First-principles data

| Formula | Symmetry | Case | Theory | Result | measured |
|---|---|---|---|---|---|
| Co₆Fe₅Ti | #10 | - | EAM (force field) | shear modulus (Hill average) 68.39 GPa; Young's modulus (Hill average) 182.4 GPa; Poisson's ratio (Hill average) 0.334; longitudinal speed of sound in a polycrystal 5.841 km/s; transverse speed of sound in a polycrystal 2.917 km/s; elastic Debye temperature 429.0 K | - |
| ordered Cd₀.₂₅Zn₀.₇₅O | #215 | - | SevenNet-0 (machine-learned potential) | shear modulus (Hill average) 31.52 GPa; Young's modulus (Hill average) 87.01 GPa; elastic constant C11 141.3 GPa; elastic constant C12 111.1 GPa; elastic constant C44 51.35 GPa | - |
| MgCO₃ | #167 | lattice parameters set to MgSiO₃ values | PBEsol | shear modulus (Hill average) 83.31 GPa; Young's modulus (Hill average) 213.4 GPa; Poisson's ratio (Hill average) 0.281; longitudinal speed of sound in a polycrystal 9.066 km/s; transverse speed of sound in a polycrystal 5.005 km/s | unstrained MgCO3 (R-3c): shear modulus = 69.9 GPa (Brillouin scattering); unstrained MgCO3 (calcite type, R-3c): transverse speed of sound = 4.751 km/s (298 K, Hill average of single-crystal stiffnesses, ultrasonic pulse); unstrained MgCO3 (magnesite, R-3c): Young's modulus = 169.7 GPa, Poisson's ratio = 0.247, longitudinal speed of sound = 8.2 km/s |
| Rh | - | - | GFN1-xTB (tight binding) | shear modulus (Hill average) 86.39 GPa; Young's modulus (Hill average) 225.5 GPa; elastic constant C11 299.4 GPa; elastic constant C12 140.0 GPa; elastic constant C44 91.14 GPa; Poisson's ratio (Hill average) 0.305 | shear modulus = 147 GPa (fcc), Young's modulus = 378 GPa, C11 = 413 GPa (fcc, 300 K), C12 = 193.5 GPa (single crystal, 300 K), C44 = 184 GPa (single crystal), Poisson's ratio = 0.27 |